First-principles data

We ran PET-OMAD-S (machine-learned potential) on TiPtSi in Pnma (+0.8% biaxial strain in the (001) plane) and found that its volume per atom is 14.7 Å³/atom. We ran CHGNet 0.3.0 (machine-learned potential) on Sc$_2$O$_3$ in R$\bar{3}$c (-1% uniaxial strain along [0001]) and found that its volume per atom is 11.9 Å³/atom. In the lab, unstrained Sc2O3 (Ia-3) shows a volume of 11.92 Å³/atom (diffraction). We ran SevenNet-0 (machine-learned potential) on rock-salt ZnO in Fm$\bar{3}$m and found that its volume per atom is 10.2 Å³/atom. Experiment gives ZnO (P63mc) a volume of 11.80 Å³/atom (diffraction). When ZrNbC2 in R-3m (-0.75% uniaxial strain along [0001]) is calculated with PET-MAD-S 1.6 (machine-learned potential), the volume per atom is 12.0 Å³/atom. When LaAg in Pm$\bar{3}$m is calculated with MS2, the volume per atom is 27.1 Å³/atom. In experiments on LaAg (Pm-3m), the volume is 26.58 Å³/atom (diffraction). We ran GGA-PBEsol on SnSi$_4$Ge$_{11}$ in Pm (+1% biaxial strain in the (010) plane) and found that its volume per atom is 23.2 Å³/atom. We ran GGA-PBEsol on NbFeSb half-Heusler (+3% uniaxial strain along [001]) and found that its volume per atom is 17.3 Å³/atom. We ran PET-OMat-S (machine-learned potential) on Ti$_2$PtNiSi$_4$ in Pm and found that its volume per atom is 14.6 Å³/atom. When NaTiNBr in R3m is calculated with GGA-PBEsol, the volume per atom is 15.8 Å³/atom. We ran r²SCAN on Y3Sc4N7 in Cm (-1% biaxial strain in the (001) plane) and found that its volume per atom is 12.7 Å³/atom. We ran GGA-PBE on Ga$_2$AlPAs$_2$ in Imm2 (+1% biaxial strain in the (001) plane) and found that its volume per atom is 22.9 Å³/atom. We ran PET-OMAD-S (machine-learned potential) on Cs2LiSbI6 in Fm-3m (at 6 GPa) and found that its volume per atom is 32.9 Å³/atom. We ran LDA on Ge$_6$SSe$_3$Te$_2$ in C2/m and found that its volume per atom is 22.1 Å³/atom. We ran GGA-PBE on GaAlN$_2$ in P3m1 (-0.5% biaxial strain in the (0001) plane) and found that its volume per atom is 11.1 Å³/atom. When YHfZr3AlN2 in P3m1 (at 10 GPa) is calculated with MACE-MPA-0 (machine-learned potential), the volume per atom is 16.6 Å³/atom. We ran LDA on ZrWS$_4$ in P$\bar{6}$m2 and found that its volume per atom is 18.9 Å³/atom. We ran SevenNet-l3i5+D3(BJ) (machine-learned potential) on BaCl$_2$ in P$\bar{6}$2m (-1.5% uniaxial strain along [11-20]) and found that its volume per atom is 29.1 Å³/atom. Experiment gives unstrained BaCl2 (Fm-3m) a volume of 32.95 Å³/atom (diffraction). We ran PET-OMAD-S+D3(BJ) (machine-learned potential) on In$_3$GaSe$_4$ in P3m1 (+1% uniaxial strain along [0001]) and found that its volume per atom is 26.5 Å³/atom. We ran GGA-PBE on KNaH$_2$S$_2$ in Pm and found that its volume per atom is 21.7 Å³/atom. We ran GGA-PBEsol on CoPdSi$_2$ in P4mm and found that its volume per atom is 12.5 Å³/atom. When CdZnS$_2$ in P$\bar{4}$m2 is calculated with GGA-PBE, the volume per atom is 23.1 Å³/atom. We ran GGA-PBEsol on TiSnSe$_4$ in Imma (-1.5% biaxial strain in the (001) plane) and found that its volume per atom is 23.7 Å³/atom. When HfZrCN in P$\bar{6}$m2 is calculated with MACE-MPA-0 (machine-learned potential), the volume per atom is 12.5 Å³/atom. We ran r²SCAN on Al$_3$PSb$_2$ in P3m1 and found that its volume per atom is 26.3 Å³/atom.